Simulation summary

Within rev-vdW-DF2, rhombohedral Mg2P2Se6 in R-3 is found to have a computed bandgap energy of 1.98 eV.

monoclinic LiAuF4 in C2/c was studied in r2SCAN, where its computed bandgap energy equals 2.68 eV.

orthorhombic CsBiCl2F2 in Cmcm was studied in r2SCAN+rVV10, where its computed bandgap energy equals 4.53 eV.

In the lab, In2O3 (cubic, Ia-3) shows a band gap of 2.8 eV. In2O3 in P-3m1 was studied in HSE06, where its computed bandgap energy equals 2.25 eV.

rhombohedral TbOCl in R-3m was studied in r2SCAN+rVV10 (remark: 4f levels left out), where its computed bandgap energy equals 4.71 eV.

Measurements on AgCl (Fm-3m) find a band gap of 3.2 eV (rock-salt, 300 K, indirect). Within HSE06, rock salt AgCl in Fm-3m is found to have a computed bandgap energy of 2.41 eV.

tetragonal BiPaO4 in P4/mmm was studied in HSE06, where its computed bandgap energy equals 2.91 eV.

Within HSE06+D3, orthorhombic AlNS2Cl6 in Imm2 is found to have a computed bandgap energy of 2.64 eV.

orthorhombic Tl2GeI4 in Pbca was studied in HSE06, where its computed bandgap energy equals 1.90 eV.

hexagonal TbRhIn in P-62m was studied in r2SCAN (remark: 4f levels left out), where its computed bandgap energy equals 0.00 eV.

hexagonal ScGaO3 in P63/mmc was studied in r2SCAN, where its computed bandgap energy equals 3.55 eV.

Within r2SCAN, rhombohedral In7GeIrO7 in R3m is found to have a computed bandgap energy of 1.19 eV.

Cd3TeO6 in P21/c was studied in DD-r2SCANH with spin-orbit coupling, where its computed bandgap energy equals 3.33 eV.

tetragonal TlPN2 in I-42d was studied in HSE06, where its computed bandgap energy equals 2.19 eV.

Within HSE06, cubic ScIrTe in F-43m is found to have a computed bandgap energy of 0.19 eV.

Within HSE06, rhombohedral Rb3Co2H9 in R3m is found to have a computed bandgap energy of 3.96 eV.

SrMg5As4 in P-3m1 was studied in HSE06, where its computed bandgap energy equals 1.67 eV.

Within r2SCAN+rVV10, monoclinic NaLi2PH2 in P21/m is found to have a computed bandgap energy of 2.40 eV.

Measurements on AgCuS (room-temperature orthorhombic (beta), Cmc21) find a band gap of 0.9 eV (optical diffuse reflectance). Within HSE06, orthorhombic AgCuS in Cmme is found to have a computed bandgap energy of 1.04 eV.

Within DD-r2SCANH with spin-orbit coupling, LiGaGeSe4 in I-4 is found to have a computed bandgap energy of 3.11 eV.

Within r2SCAN+rVV10, orthorhombic K2TlSb2 in Pnma is found to have a computed bandgap energy of 1.16 eV.

As measured, LaTaON2 (phase not stated) has an optical gap of 2.0 eV (powder, diffuse reflectance onset). Within HSE06, orthorhombic LaTaON2 in Imma is found to have a computed bandgap energy of 1.35 eV.

Experiment gives GaSe (P-6m2) a band gap of 2.03 eV (300 K, quoted from Bube 1960). Within r2SCAN, epsilon-GaSe is found to have a computed bandgap energy of 1.59 eV.

Within HSE06, K2SeBr6 in P4/mnc is found to have a computed bandgap energy of 2.47 eV.

In the lab, KSbS2 (C2/c) shows a band gap of 1.67 eV (polycrystal, 300 K, database entry flagged as not calculated). monoclinic KSbS2 in P21/c (start: r²SCAN) was studied in GW (G₀W₀@r2SCAN), where its computed bandgap energy equals 2.97 eV.

Within HSE06, monoclinic TbInTa2O8 in P2 (remark: 4f levels left out) is found to have a computed bandgap energy of 5.26 eV.

triclinic Na2Ba2UO2S4 in P-1 was studied in HSE06, where its computed bandgap energy equals 2.56 eV.

Within HSE06, LiIn2AlF6 in Fm-3m is found to have a computed bandgap energy of 3.92 eV.

Pa3As4 in I-43d was studied in r2SCAN, where its computed bandgap energy equals 0.00 eV.

Within r2SCAN, hexagonal Pt3HgTl2 in P6/mmm is found to have a computed bandgap energy of 0.00 eV.

rhombohedral SrTi(BO3)2 in R-3 was studied in HSE06, where its computed bandgap energy equals 4.88 eV.

Within HSE06, monoclinic NbS2I2 in C2/m is found to have a computed bandgap energy of 2.17 eV.